r2SCAN gives PdPtTi10 [C2/m] a θD from elastic constants of 335.7 K. r2SCAN gives CdHgTe4Zn2 [Pm] ((001) biaxial strain, ε = -2.4%) a cell volume per atom of 31.1 Å³/atom. PBEsol gives Li2GeTe3 [Cm] (Imm2 order) a cell length a of 7.692 Å, a unit-cell parameter b of 13.01 Å, a c of 4.256 Å, a crystal density of 4.394 g/cc and a mean nearest-neighbour distance of 2.613 Å. PBEsol gives ScSi2 [Cmcm] a cell volume per atom of 16.2 Å³/atom. Experimentally, ScSi2 (P6/mmm) has a volume of 14.97 Å³/atom (diffraction). PET-OMat-S (machine-learned potential) predicts that Hf3Rh [Cmcm] has a bulk elastic modulus of 124 GPa. HSE06 gives CsHg2Te4Tl [I222] a calculated lowest direct bandgap of 1.902 eV and a hole eff. mass (directional harmonic avg.) of 0.725 m₀. PBE+U predicts that Co2O10Sr5Ta [P1] has a ΔEf of -2.76 eV/atom. PBEsol predicts that AsB8P6Sb [Amm2] (-1.2% [001] uniaxial strain) has a hole eff. mass (directional harmonic avg.) of 0.294 m₀, a strain-induced change in total energy of 1.594 meV atom⁻¹ and a stress along the uniaxial loading direction (positive for tension) of -3.320 GPa. rVV10 gives C4H12F4O2Te2Sn2 [P-1] a me* of 0.96 m₀. PBEsol gives pseudowollastonite-type strontium metasilicate ((010) biaxial strain, ε = -1.5%) a cell volume per atom of 14.6 Å³/atom. In experiments on unstrained SrSiO3 (C2/c), the volume is 14.92 Å³/atom (293 K, diffraction). HSE06 predicts that CaGa4O7 [C2/c] (+0.8% uniaxial strain along [100]) has a calculated energy band gap of 4.44 eV. SG4 gives Ba2BiKO5 [Immm] a bulk elastic modulus of 74 GPa. PET-OMat-S (machine-learned potential) predicts that N4NbTa3 [Imm2] ((010) biaxial strain, ε = +1%) has a strain-induced change in total energy of 5.257 meV atom⁻¹ and an average in-plane normal stress (+ tensile, − compressive) of 7.428 GPa. MN15-L gives BaO12Sr3Zr4 [P-42m] ((001) biaxial strain, ε = +1%) a calculated lowest direct bandgap of 4.297 eV. PBEsol predicts that Zr4HfTaMo2C8 [C2/m] (-1% biaxial strain in the (001) plane) has a cell volume per atom of 11.5 Å³/atom. PBEsol predicts that BaNiP2V [I-4m2] ((001) biaxial strain, ε = +2%) has a cell volume per atom of 19.0 Å³/atom. r²SCAN+D3(BJ) predicts that C2I6SiY6 [C2/m] has a cell volume per atom of 28.7 Å³/atom. HSE06 gives Cl8F4K3Na [I4/mmm] a calculated lowest direct bandgap of 4.050 eV and a hole eff. mass (directional harmonic avg.) of 2.154 m₀. HSE06 gives CaIrO3-type magnesium metagermanate (P = 4 GPa) a calculated energy band gap of 5.03 eV. In the lab, MgGeO3 (Pbca) at ambient pressure shows an optical gap of 5.68 eV (polycrystal, 295 K, diffuse reflectance). MACE-MPA-0 (machine-learned potential) gives LaScOTe2 [P4/nmm] a bulk elastic modulus of 51 GPa. MACE-MPA-0 (machine-learned potential) predicts that TeTi7 [Fm-3m] has a cell volume per atom of 17.3 Å³/atom. MACE-MPA-0 (machine-learned potential) predicts that Pd5TeY [P4/mmm] has a lowest q = 0 optical phonon frequency ν_opt (minus sign if imaginary) of 80.21 1/cm. r2SCAN predicts that Fe8Rh3Pd2Ni3 [Amm2] (remark: doubtful: it relaxed to a cell whose proportions differ from the given one's by over 8%) has a calculated energy band gap of 0.00 eV. LAK gives AlBiTe [Pnma] a ΔEf of -0.25 eV/atom. PET-OMat-S (machine-learned potential) gives AgCo4Cu3 [Cm] a lowest q = 0 optical phonon frequency ν_opt (minus sign if imaginary) of 76.72 1/cm. LDA gives MnCoGe [P63/mmc] a ΔEf of -0.20 eV/atom. r²SCAN+D3(BJ) gives C10H6Br2AgAt4N2 [P-1] (P = 1 GPa) a cell volume per atom of 17.6 Å³/atom. PET-MAD-S 1.6 (machine-learned potential) gives AsP2S6Tl [P2_1] a Voigt–Reuss–Hill shear modulus of 6.22 GPa, a modulus of elasticity (Hill average) of 16.06 GPa, a νH of 0.291, a longitudinal wave velocity of the polycrystalline aggregate of 2.463 km/s, a S-wave velocity of the polycrystalline material of 1.338 km/s and a θD from elastic constants of 151.0 K. r²SCAN+rVV10 gives CrCu2Se4 [C2] an electronic density of states near the Fermi level (within about 0.4 eV) of 0.469 states/eV per atom, a spin polarisation of the electronic states near the Fermi level of 45.91 % and a largest local magnetic moment (spin contribution) of 1.053 Bohr magnetons. OFR2 predicts that O6Pb2ReZn [I4/m] has a magnetic moment of 0.10 Bohr magnetons per atom. HSE06 gives PtNiAl2 [Fm-3m] an electronic density of states near the Fermi level (within about 0.2 eV) of 0.268 states/eV per atom and a mean magnitude of the group velocity on the Fermi surface of 11.27 10⁵ m/s. r2SCAN gives Nb2Ru5 [R-3m] (on the lattice of Mo2Ru5) a calculated energy band gap of 0.00 eV.